{"formula": "CdBiP", "sg": "#24", "xc": "vdW-DF3-opt2", "ΔEf [eV per atom]": 0.06}
{"formula": "Y2NiCuC", "sg": "P4/mmm", "xc": "DFT (LDA)", "ΔEf [eV per atom]": -0.30}
{"formula": "HfTiZrSn", "sg": "#99", "xc": "PET-OMat-S (machine-learned potential)", "ΔEf [eV per atom]": -0.21}
{"formula": "Ti3Zn2Sn", "sg": "#123", "xc": "hybrid DFT (HSE06)", "ΔEf [eV per atom]": -0.16}
{"formula": "CGeSi4", "sg": "#44", "xc": "DFT (r2SCAN)", "ΔEf [eV per atom]": 0.25}
{"formula": "PtAgIn6", "sg": "#187", "xc": "hybrid DFT (HSE06)", "ΔEf [eV per atom]": -0.02}
{"formula": "LiMnCl6", "sg": "#12", "xc": "hybrid DFT (HSE06)", "remark": "doubtful: it includes the strain energy of another functional's geometry", "ΔEf [eV per atom]": -0.89}
{"formula": "Cs5AuO2S", "sg": "P4/mmm", "xc": "DFT (r2SCAN)", "ΔEf [eV per atom]": -1.15}
{"formula": "Ti3SnO8", "sg": "#71", "xc": "r²SCAN+D3(BJ)", "ΔEf [eV per atom]": -2.96}
{"formula": "Nb4Mo3Ir", "sg": "#47", "xc": "hybrid DFT (HSE06)", "ΔEf [eV per atom]": -0.31}
{"formula": "HfPtPdCu", "sg": "#119", "xc": "hybrid DFT (HSE06)", "ΔEf [eV per atom]": -0.89}
{"formula": "Cd5ZnS4Te2", "sg": "#8", "xc": "hybrid DFT (HSE06)", "ΔEf [eV per atom]": -0.71}
{"formula": "Pd3In", "sg": "Pm-3m", "xc": "r²SCAN+rVV10", "ΔEf [eV per atom]": -0.47, "measured": "Pd3In (I4/mmm): formation enthalpy -212.6 kJ/mol (powder, 320 K, liquid-tin solution calorimetry)"}
{"formula": "K2TaRuO6", "sg": "Fm-3m", "xc": "MACE-MPA-0 (machine-learned potential)", "ΔEf [eV per atom]": -2.07}
{"formula": "Zn4SSeTe2", "sg": "#121", "xc": "AM05", "ΔEf [eV per atom]": -0.52}
{"formula": "Mo2Se3Te", "sg": "#187", "xc": "DFT-PBEsol", "remark": "doubtful: it includes the strain energy of another functional's geometry", "ΔEf [eV per atom]": -0.51}